{"formula": "CaPd3P", "sg": "Aea2", "xc": "r2SCAN, from the optical spectrum", "plasma frequency of the conduction electrons [eV]": 2.74}
{"formula": "CaNd2B15H2", "sg": "I4/mmm", "xc": "r2SCAN, from the optical spectrum", "plasma frequency of the conduction electrons [eV]": 4.02}
{"formula": "Y4CuGa12", "sg": "Im-3m", "xc": "r2SCAN, from the optical spectrum", "plasma frequency of the conduction electrons [eV]": 4.29}
{"formula": "Li5Ti8O16", "sg": "P-42m", "case": "wavelength: 555, thickness: 200", "xc": "r2SCAN, from the optical spectrum", "plasma frequency of the conduction electrons [eV]": 2.90}
{"formula": "CoGa2", "sg": "P4/mmm", "xc": "r2SCAN, from the optical spectrum", "plasma frequency of the conduction electrons [eV]": 5.91}
{"formula": "InSn4Sb5", "sg": "R3m", "xc": "r2SCAN+rVV10, from the optical spectrum", "plasma frequency of the conduction electrons [eV]": 5.09}
{"formula": "Cs9AuO", "sg": "Cmmm", "case": "wavelength: 633, thickness: 10", "xc": "r2SCAN, from the optical spectrum", "plasma frequency of the conduction electrons [eV]": 1.67}
{"formula": "Mg2GaTi9N12", "sg": "P-3m1", "xc": "r2SCAN, from the optical spectrum", "plasma frequency of the conduction electrons [eV]": 5.15}
{"formula": "Li3Ti4O8", "sg": "Cm", "xc": "r2SCAN, from the optical spectrum", "plasma frequency of the conduction electrons [eV]": 2.22}
{"formula": "CaNbO3", "sg": "Pnma", "xc": "r2SCAN, from the optical spectrum", "plasma frequency of the conduction electrons [eV]": 4.05}
{"formula": "Hf2CN", "sg": "R-3m", "xc": "r2SCAN, from the optical spectrum", "plasma frequency of the conduction electrons [eV]": 6.94}
{"formula": "tetragonal MoB", "case": "wavelength: 1240, thickness: 10", "xc": "r2SCAN, from the optical spectrum", "plasma frequency of the conduction electrons [eV]": 5.55}
{"formula": "NiAlSi", "sg": "F-43m", "xc": "r2SCAN, from the optical spectrum", "plasma frequency of the conduction electrons [eV]": 7.36}
{"formula": "Li3CuS8", "sg": "R-3", "xc": "r2SCAN, from the optical spectrum", "plasma frequency of the conduction electrons [eV]": 3.25}
{"formula": "SrY2Te3", "sg": "Immm", "xc": "r2SCAN, from the optical spectrum", "plasma frequency of the conduction electrons [eV]": 4.27}
{"formula": "Y4TaN5", "sg": "C2/m", "xc": "r2SCAN, from the optical spectrum", "plasma frequency of the conduction electrons [eV]": 4.45}
{"formula": "IrTe2", "sg": "C2/m", "xc": "r2SCAN, from the optical spectrum", "plasma frequency of the conduction electrons [eV]": 2.12, "measured": "IrTe2 (P-3m1): plasma energy 4.84 eV (roughly, in the basal plane, at 300 K, by optical reflectance, on a single crystal)"}
{"formula": "Li3SrNiBi5", "sg": "C2/m", "xc": "r2SCAN, from the optical spectrum", "plasma frequency of the conduction electrons [eV]": 6.34}
{"formula": "LaSm2Th4N7", "sg": "R-3m", "xc": "r2SCAN, from the optical spectrum", "plasma frequency of the conduction electrons [eV]": 4.11}
{"formula": "Ca3Y2C10", "sg": "Immm", "xc": "r2SCAN, from the optical spectrum", "plasma frequency of the conduction electrons [eV]": 4.03}
{"formula": "MgZr2N3", "sg": "C2/m", "xc": "r2SCAN, from the optical spectrum", "plasma frequency of the conduction electrons [eV]": 4.89}
{"formula": "Ca6Ti3Ta5N14", "sg": "R-3m", "xc": "r2SCAN, from the optical spectrum", "plasma frequency of the conduction electrons [eV]": 4.45}
{"formula": "Li2Ca6Sc4O11", "sg": "Pmmm", "xc": "r2SCAN, from the optical spectrum", "plasma frequency of the conduction electrons [eV]": 0.92}
{"formula": "SrNiH3", "sg": "Pm-3m", "xc": "r2SCAN, from the optical spectrum", "plasma frequency of the conduction electrons [eV]": 4.89}